Calculations on Pb2ZrNbO6 in P4mm with MACE-MPA-0 (machine-learned potential) yield a formation energy from the elements of -2.33 eV atom⁻¹.
Calculations on Ti3VO8 in C2/m with DFT-PBEsol yield a formation energy from the elements of -2.94 eV atom⁻¹.
Calculations on PtMn in P4/mmm with BLYP (remark: doubtful: it includes the strain energy of another functional's geometry) yield a formation energy from the elements of -0.43 eV atom⁻¹.
Calculations on Ca2LaRuO6 in R-3 with SevenNet-l3i5 (machine-learned potential) yield a formation energy from the elements of -2.37 eV atom⁻¹.
With PET-OMat-S (machine-learned potential), we obtain for Mn2FePtNi4 in Pmm2 a formation energy from the elements of -0.14 eV atom⁻¹.
Calculations on Sr2HfNbO6 in Pmmm with MACE-MPA-0 (machine-learned potential) yield a formation energy from the elements of -3.20 eV atom⁻¹.
With PBE+U, we obtain for Sr4Fe6SeO16 in Fmm2 a formation energy from the elements of -2.11 eV atom⁻¹.
Calculations on GeBiSbS4 in I-4m2 with PET-MAD-S 1.6 (machine-learned potential) yield a formation energy from the elements of -0.20 eV atom⁻¹.
With MACE-MPA-0 (machine-learned potential), we obtain for BaAu2O4 in I41/a a formation energy from the elements of -1.20 eV atom⁻¹.
Calculations on GePbO2 in P4mm with rev-vdW-DF2 yield a formation energy from the elements of -1.23 eV atom⁻¹.
With PET-MAD-S 1.6 (machine-learned potential), we obtain for CaGa5 in F-43m a formation energy from the elements of -0.15 eV atom⁻¹.
Calculations on ordered Ge0.5Sn0.5O2 in F-43m with SevenNet-l3i5 (machine-learned potential) yield a formation energy from the elements of -1.36 eV atom⁻¹.
Calculations on alpha-quartz SiO2 in P3221 with DFT-PBE yield a formation energy from the elements of -2.79 eV atom⁻¹. Experimentally, it has a formation enthalpy of -910.6 kJ/mol (298.15 K, CODATA key value).
With WC, we obtain for In2GaAs2Sb in P-3m1 (remark: doubtful: it includes the strain energy of another functional's geometry) a formation energy from the elements of -0.02 eV atom⁻¹.
Calculations on Ge2SbGaS5 in P3m1 with DFT (r2SCAN) (remark: doubtful: it includes the strain energy of another functional's geometry) yield a formation energy from the elements of -0.31 eV atom⁻¹.
Calculations on Zn2Hg6SeSTe6 in R3m with PET-OMat-S (machine-learned potential) yield a formation energy from the elements of -0.23 eV atom⁻¹.
With DFT-PBEsol, we obtain for Ti2C in Fd-3m a formation energy from the elements of -0.71 eV atom⁻¹.
Calculations on PbCuOS in Pmmm with DFT-PBEsol yield a formation energy from the elements of -0.35 eV atom⁻¹.
Calculations on GaInAsSb in R3m with PET-OMAD-S (machine-learned potential) yield a formation energy from the elements of -0.17 eV atom⁻¹.
Calculations on Ta2H in C2/m with DFT (r2SCAN) (remark: doubtful: it includes the strain energy of another functional's geometry) yield a formation energy from the elements of -0.11 eV atom⁻¹. In the lab, Ta2H (phase not stated) shows a formation enthalpy of -32.6 kJ/mol (single crystal, 298 K).
With MACE-MPA-0 (machine-learned potential), we obtain for TiCo2Pd in P4mm a formation energy from the elements of -0.16 eV atom⁻¹.
Calculations on MnCoPt3Ni3 in P-4m2 with DFT (r2SCAN) (remark: doubtful: it includes the strain energy of another functional's geometry) yield a formation energy from the elements of -0.15 eV atom⁻¹.
Calculations on cubic SrRuO3 in Pm-3m with DFT (r2SCAN) yield a formation energy from the elements of -2.03 eV atom⁻¹.
Calculations on BaPbO2 in P4/mmm with DFT (r2SCAN) yield a formation energy from the elements of -1.93 eV atom⁻¹.